Calculated properties

At the DFT-PBEsol level, the band of the twist of SiH2 bonded to Ge and Si (mixed with the rock of SiH3 bonded to Si; one mode per cell) at the reacting site after the step Si2H6(g) → Si2H5* + H* (at two bonded surface atoms (bare Ge and bare Ge)) on Si(110) covered with hydrogen except at the reacting site (cell covering 1.3 square nanometres) (remark: not checked against measurements; the product may have lower forms) shows an infrared band strength per cell for out-of-plane polarisation of 1.4 km/mol.

According to rev-vdW-DF2//r²SCAN+rVV10, the reaction Ta(NtBu)(NMe2)3 → Ta(NtBu)(NMe2)2* + NMe2* (Ta(NtBu)(NMe2)3 = (tert-butylimido)tris(dimethylamido)tantalum) at a full inhibitor layer of butanethiol (bound by BuSH → C4H9* + S* + ½ H2; 2.7 per nm²), less one molecule per cell, on W (110), bare (cell footprint 1.48 nm²) (remark: not checked against measurements; a higher saddle may lie on the way; the inhibitors move aside, over an unknown barrier) has a transition-state energy relative to the separated reactants of -0.64 eV, an activation barrier from the adsorbed state of 0.13 eV and an ETS(inhibited) − ETS(uninhibited), each at its best site of 3.08 eV.

At the r²SCAN+rVV10//rev-vdW-DF2 level, splitting of chemisorbed SiHF₂ into adsorbed SiHF and a fluorine adatom on Si-terminated TaSi₂(101̄2) (remark: the same calculation in rev-vdW-DF2 missed its lab check; the surface itself rearranges) shows a forward barrier Ea,fwd, referenced to the adsorbed reactant of 0.28 eV.

According to r²SCAN+rVV10, the reaction CH3(g) + H* → CH4(g) (abstraction by a radical) at a surface C atom on H-covered diamond(111) (cell cross-section 0.88 nm² parallel to the surface) (remark: not checked against measurements) has an energy of adsorption before reaction, with negative values for bound states of -0.12 eV, a reaction energy ΔE, separated reactants → separated products of -0.28 eV, an energy of reaction from isolated reactants to adsorbed products, before any product desorbs of -0.43 eV and a desorption energy of the gaseous product of 0.15 eV.

According to r²SCAN-D4/SMD//B3LYP-D4 with 12 explicit outer waters, the aqueous half-reaction [Co(C2H3O2)(H2O)5]²⁺ + e⁻ ⇌ [Co(C2H3O2)(H2O)5]⁺ (ligand, in any protonation state: acetate) (remark: the method's mean absolute error on like measurements is 0.30 V) has a standard potential E° vs. SHE of 0.96 V.

According to DFT-PBEsol, the 8-formula-unit BaTiO₃ perovskite supercell with 2 Sn substituted for Ti (single SQS realization, lattice and atoms fully relaxed at zero pressure, Cm, axes apc ≤ bpc ≤ cpc) (remark: not checked against measurements; the cell is polar, so this may be a frozen ferroelectric's response; includes local shifts around the defects) has a polarization P from ionic displacements and formal charges of 18.4 μC cm⁻².

At the rev-vdW-DF2//r²SCAN+rVV10 level, Mo(CO)6 adsorbed on a full inhibitor layer of 1-octanethiol (bound by OctSH → C8H17S* + ½ H2; 5.9 per nm²) on Mo (110), bare (cell footprint 1.54 nm²) (remark: not checked against measurements) shows an adsorption energy for molecular (undissociated) adsorption, negative if favourable of -0.31 eV.

According to rev-vdW-DF2//r²SCAN+rVV10, the reaction H(g) + Cl* → HCl(g) (abstraction by a radical) at a surface Si atom on 4H-SiC(112̄0) that is otherwise covered with H (H on an adjacent C, 1.07 nm² surface cell) (remark: not checked against measurements) has an energy of adsorption before reaction, with negative values for bound states of -0.08 eV, a reaction energy ΔE, separated reactants → separated products of 0.08 eV, an energy of reaction from isolated reactants to adsorbed products, before any product desorbs of -0.08 eV and a desorption energy of the gaseous product of 0.16 eV.

At the HSE06 (partly with r²SCAN force constants) + T-matrix and Boltzmann transport level, an arsenic atom occupying a silicon lattice site (As_Si) in beta-Si₃N₄ (q = +1, defect density 1×10²⁰ cm⁻³, without phonon-carrier scattering, orientational average) (remark: the same calculation in r2SCAN missed its lab check on dopants that give free carriers; the defect's scattering is probably a little low; this method makes the pure crystal's conductivity far too high) shows a phonon heat conductivity at a temperature of 200 K of 171 W/m-K, a phonon heat conductivity at a temperature of 400 K of 88.1 W/m-K and a phonon heat conductivity at a temperature of 600 K of 60.2 W/m-K.

At the HSE06-D3(BJ)//r²SCAN+rVV10 level, methanethiol adsorbed on methylated amorphous SiO₂ with 2.8 Si-CH₃/nm² and 1.4 OH/nm² (model of SiOCH) (cell footprint 1.45 nm²) (remark: not checked against measurements; one patch of a glass that a learned potential made; the slab may have a lower form) shows an adsorption energy for molecular (undissociated) adsorption, negative if favourable of -0.63 eV.

According to rev-vdW-DF2, CuH (space group P63mc) has a V/N of 8.0 Å³/atom. As measured, it has a volume of 8.36 Å³/atom (diffraction).

According to r²SCAN+rVV10, manganese-doped HfO₂, monoclinic P21/c polymorph, 6.25% cation-site substitution, 3.12% of O sites vacant as compensation (cell and ions relaxed to zero stress, single Hf₃₀Mn₂O₆₂ SQS cell) has a ⟨Z*⟩ of Mn of 2.40 e, a ⟨Z*⟩ of Hf of 5.09 e and a ⟨Z*⟩ of O of -2.54 e.

At the HSE06 (relaxed in HSE06) + transition-state theory with r²SCAN prefactors level, a V_O+2H complex in a-GaZnO (Ga:Zn = 1:1) (mean of the values at the individual sites) (remark: a learned potential made the glass; not checked against measurements) shows a log10 of the lowest-barrier hop rate per second, two H on metals → H₂, charge 0, 100 °C of -5.0, a log10 of the lowest-barrier hop rate per second, two H on metals → H₂, charge 0, 250 °C of 0.3 and a log10 of the lowest-barrier hop rate per second, two H on metals → H₂, charge 0, 400 °C of 3.3.

According to r²SCAN+rVV10, the band of the Si-H stretch of SiH bonded to two Ge and Si (one mode per cell) at the reacting site after the step Si2H6(g) → Si2H5* + H* (at the two atoms of one dimer (bare Si and bare Si)) on clean Si0.25Ge0.75(001)-2×1 (2.5 nm² cell) (remark: the product may have lower forms) has an average length of the stretching bonds of 1.493 angstrom and a longitudinal interatomic force constant (Cartesian IFC) of the bond of 16.1 eV/Å².

According to binary-encounter-Bethe (BEB) theory on Hartree-Fock orbitals with an ωB97M-V threshold, gaseous Ag(PH3) (name: (phosphine)silver) (remark: not checked against measurements; Hartree-Fock's electronic state may differ from DFT's) has a maximum total EI cross section of 10.1 Å² and an electron energy at the peak of the ionisation cross section of 64 eV.

According to scalar-relativistic r²SCAN, an isolated pair of neutral Pd and Re atoms (lowest electronic state found, spin-unrestricted) has a ⟨S²⟩ value at R = 1.5 Å of 0.76, a ⟨S²⟩ value at R = 1.6 Å of 3.77, a ⟨S²⟩ value at R = 1.8 Å of 8.79, a ⟨S²⟩ value at R = 2 Å of 8.80 and a ⟨S²⟩ value at R = 2.2 Å of 8.84.

At the HSE06 (relaxed in HSE06) + transition-state theory with r²SCAN prefactors level, missing oxygen atom in amorphous In-Ga-Zn oxide with In, Ga and Zn in the atomic ratio 1:4:1 (174-atom supercell, sample 7) (remark: a learned potential made the glass; not checked against measurements) shows a log10(D [cm²/s]) (q = +2, T = 100 °C) of -24.2, a log10(D [cm²/s]) (q = +2, T = 200 °C) of -19.7, a log10(D [cm²/s]) (q = +2, T = 300 °C) of -16.7 and a log10(D [cm²/s]) (q = +2, T = 400 °C) of -14.7.

According to RPBE, the bcc W(110) / 1 atomic plane of hcp Ti(0001) / bcc W(110) junction (listed bottom to top, 15:14:15 surface-cell match, strain ≤ 1.3%, close-packed rows parallel) (remark: the same calculation in r2SCAN missed its lab check; an idealized interface; a layer is distorted or partly rebuilt) has a Wad (Ti/upper W) of 4.82 J/m2.

At the ωB97M-V//ωB97X-D3(BJ) level, the gas-phase ion-pair formation e⁻ + SnMe(vinyl) → SnMe⁺ + C2H3⁻ + e⁻ (remark: not checked against measurements) shows a 0 K thermochemical threshold energy of 8.80 eV.

According to TASK on r²SCAN geometries, Si:In (Fd-3m, [In] = 9.2×10²⁰ cm⁻³, 1.85% of Si sites) (neutral dopants in a periodic supercell, undoped r2SCAN lattice parameters, without SOC) (remark: not checked against measurements) has a penetration of the Fermi level into the valence band of the impurity-free host with as many holes in a uniform negative background of 0.323 eV.

According to HSE06 ΔSCF on r²SCAN geometries, Y on Si's site in zinc-blende SiGe (space group F-43m) (an ordered alloy, charge +1, atom: Ge with 4 Si at 2.39 to 2.43 Å, 3.8 Å from the defect) (remark: such values missed their lab check; one k-point can split like atoms by about 0.3 eV) has a change in germanium 2p binding energy from its perfect-crystal value of 0.48 eV.

According to transition-state theory on r²SCAN+rVV10, the reaction SiHCl3(g) → SiHCl2* + Cl* (dissociative adsorption) at the two atoms of one dimer (bare Si and bare Si) on H-terminated Si(001)-(2×1) apart from the reaction site, with one subsurface Sn atom directly below the reaction site (cell cross-section 2.36 nm² parallel to the surface) (remark: this method missed its lab check on barriers) has a log₁₀ of the first-order rate constant for reaction from the adsorbed state, in s⁻¹, at 800 °C of 10.9 and a log₁₀ of the first-order rate constant for reaction from the adsorbed state, in s⁻¹, at 1000 °C of 11.0.

According to scalar-relativistic Hartree-Fock, an isolated pair of neutral Ru and Pt atoms (lowest electronic state found, relative to the separate atoms) (remark: not checked against measurements; lacks spin-orbit coupling, which matters here) has an interatomic potential at 1.8 Å of 6.463 eV, an interatomic potential at 2 Å of 2.105 eV and an interatomic potential at 2.2 Å of 0.451 eV.

According to r²SCAN-D4//ωB97X-D3(BJ), the gas-phase dissociative ionization e⁻ + HNsBu2 → CH3CHNHCH(CH3)CH2CH3 + C2H5⁺ + 2 e⁻ (parent molecule: di-sec-butylamine) has a 0 K thermochemical threshold energy of 11.20 eV.